DFT results

At the vdW-DF2 level, Ni5GeSi (space group P4/mmm) (remark: doubtful: it includes the strain energy of another functional's geometry) shows a formation energy of -0.1 eV/atom. At the r2SCAN level, YScTi4Co2 (space group Pm) (at 5 GPa) (remark: doubtful: the average over energy may be far from the value at the Fermi level itself, and can even change the other way) shows a density of states within about 0.2 eV of the Fermi level of 1.162 states/eV per atom. At the PET-OMat-S (machine-learned potential) level, Ru5Ir (space group Cmmm, #65) shows a lowest optical phonon at the zone centre (negative if imaginary) of 117.0 cm⁻¹. According to HSE06, Sc5AgS8 (space group F-43m, #216) (+0.5% biaxial strain in the (111) plane) has a volume of 22 Å³/atom. According to PET-OMAD-S (machine-learned potential), NbMo (space group Pm-3m) (-2% uniaxial strain along [110]) (remark: without LO-TO splitting) has a highest zone-center phonon frequency of 250 cm-1. According to HSE06+D3, CHN5O3 (space group Cc, #9) (-1.6% uniaxial strain along [001]) has a theoretical band gap of 4.8 eV. According to HSE06, Sc4As2PSe (space group P4/mmm, #123) has a density of states within about 0.2 eV of the Fermi level of 0.182 states/eV per atom, a shear modulus (Hill average) of 66.34 GPa, a Young's modulus (Hill average) of 162.1 GPa, an elastic constant C11 of 217.0 GPa, an elastic constant C12 of 36.79 GPa and an elastic constant C13 of 37.10 GPa. According to PBEsol, Sc6MnAs2 (space group P-62m, #189) has a volume of 19 Å³/atom. At the rVV10 level, C2H5NO2 (space group P1, #1) (at 4 GPa) shows a lattice constant a of 3.647 Å, a lattice constant b of 4.380 Å, a lattice constant c of 4.781 Å, a density of 1.815 g/cm³ and a mean distance to the nearest neighbour of 1.131 Å. According to LAK, MgScPt4Si2 (space group Amm2, #38) has a density of states within about 0.2 eV of the Fermi level of 0.286 states/eV per atom. According to HSE12, AgAl3In2Se8 (space group P-4, #81) has a theoretical band gap of 2.0 eV. At the HSE06 level, La4CoBi2 (space group Cmmm) shows a theoretical band gap of 0.0 eV. According to PBEsol, WPt2Co (space group Cmcm, #63) (at 4 GPa) has a net magnetic moment of 0.1 μB/atom. At the PBEsol level, LiZrIrSi (space group F-43m, #216) (remark: without LO-TO splitting) shows a highest zone-center phonon frequency of 420 cm-1. When unstrained TiO2 (anatase, I41/amd) is measured, the electron mass is 1 m_e (smallest effective mass, slightly oxygen-deficient). According to PBEsol, brookite TiO2 (space group Pbca, #61) (+1.5% biaxial strain in the (001) plane) has a mean electron effective mass of 1.58 m_e. At the r2SCAN level, Nb5Mo3 (space group P4/mmm) shows a reflectance at 589 nm of 59.41 %, a refractive index at 193 nm of 1.007 and an extinction coefficient at 193 nm of 3.038. According to HSE06, NaSb3O4Br2 (space group Amm2) has a volume of 18 Å³/atom. According to PET-MAD-S 1.6 (machine-learned potential), CsZnP (space group P-6m2, #187) has a volume of 28 Å³/atom. According to LDA, tetragonal urea (CH4N2O) has a hole mass (harmonic mean over directions) of 3.971 m_e. According to HSE06, RuPd4IrSi3 (space group Amm2, #38) has a formation energy of -0.7 eV/atom. At the r2SCAN level, NaAgGaAlO4 (space group C2, #5) shows a mean electron effective mass of 0.37 m_e. At the BEEF-vdW level, NbVPd10 (space group C2/m, #12) shows a theoretical band gap of 0.0 eV. At the vdW-DF-C09 level, Pd5Ag2Te (space group I4mm) shows a volume of 16 Å³/atom. According to r2SCAN, Pt2CoNiGe2 (space group P-4m2, #115) has a formation energy of -0.3 eV/atom. At the r2SCAN+D3(BJ)-ATM+SOC level, C2H6Hg (space group P21/c, #14) shows a theoretical band gap of 4.4 eV. According to SG4, Ag4PtCu3 (space group C2/m, #12) (remark: doubtful: it includes the strain energy of another functional's geometry) has a formation energy of 0.1 eV/atom. According to r2SCAN, TiTe3 (space group P4/mmm, #123) (on the lattice of SnTe3) (remark: doubtful) has a net magnetic moment of 0.5 μB/atom. When GeS2 (P21/c) is measured, the formation enthalpy is -125 kJ/mol (at 298 K, by fluorine bomb calorimetry). According to r2SCAN+D3(BJ), GeS2 (space group P3121, #152) has a formation energy of -0.4 eV/atom. At the PET-MAD-S 1.6 (machine-learned potential) level, TaMoN2 (space group Pmm2, #25) shows a bulk modulus of 245 GPa. According to PET-OMAD-S (machine-learned potential), CaPtO3 (space group Cmcm) (+1.5% shear strain between [100] and [010]) has an energy relative to the unstrained cell of 0.644 meV/atom and a shear stress of 1.202 GPa. At the Stillinger-Weber (force field) level, Cd4Zn4Se7Te (space group P3m1, #156) shows a volume of 26 Å³/atom. At the HSE06 level, Sr2Ca2Sb2Se (space group I4/mmm, #139) shows a formation energy of -1.4 eV/atom.